Calculated properties

DFT (r2SCAN) run on Pb2SnZnTe4 [Pm] finished: calculated energy band gap = 1.02 eV
HSE06+D3 run on In2Ga4Te5Se [Cm], (010) plane strained biaxially by +3%, remaining dimensions unchanged finished: calculated energy band gap = 1.55 eV
TASK run on LiGeNO [Pmmn], on the lattice of LiSnNO finished: calculated energy band gap = 1.92 eV
hybrid DFT (HSE06) run on RbTlSc2Se4 [P-6m2], on the lattice of RbTlSc2S4 finished: calculated energy band gap = 1.48 eV
r2SCAN+rVV10 run on WTiSe3Te [P-3m1] finished: calculated energy band gap = 0.00 eV
DFT (PBEsol) run on FeCo2Ga [Fm-3m], -0.8% biaxial strain in the (001) plane finished: calculated energy band gap = 0.00 eV [experiment: unstrained FeCo2Ga (Fm-3m): band gap 0 eV (metallic, no gap)]
hybrid DFT (HSE06) run on SnZnSSe [P2/m] finished: calculated energy band gap = 0.00 eV
SOGGA run on ordered Sb3Te0.5Se1.5 [Pm], (100) biaxial strain, ε = +3.6% finished: calculated energy band gap = 0.00 eV
HSE06+D3(BJ) run on C10H6S2 [P-1], P = 4 GPa finished: calculated energy band gap = 2.69 eV
HSE06+D3(BJ) run on As4Te3S3 [Cm] finished: calculated energy band gap = 1.18 eV
optPBE-vdW run on La3Ni2Sn7 [Cmmm], uniaxial [010] strain of -2.4%, laterally clamped finished: calculated energy band gap = 0.00 eV
hybrid DFT (HSE06) run on La2Zr2O7 [Fd-3m] finished: calculated energy band gap = 5.66 eV
hybrid DFT (HSE06) run on CsPdC2N2Br [I4/mmm], P = 2 GPa finished: calculated energy band gap = 2.55 eV
WC run on Nb2Co5NiAl4 [I4/mmm] finished: calculated energy band gap = 0.00 eV
hybrid DFT (HSE06) run on Li2MgCl4 [Cmmm], on the lattice of Li2MgBr4 finished: calculated energy band gap = 6.60 eV
MVS run on AlSe2 [P-1] finished: calculated energy band gap = 1.62 eV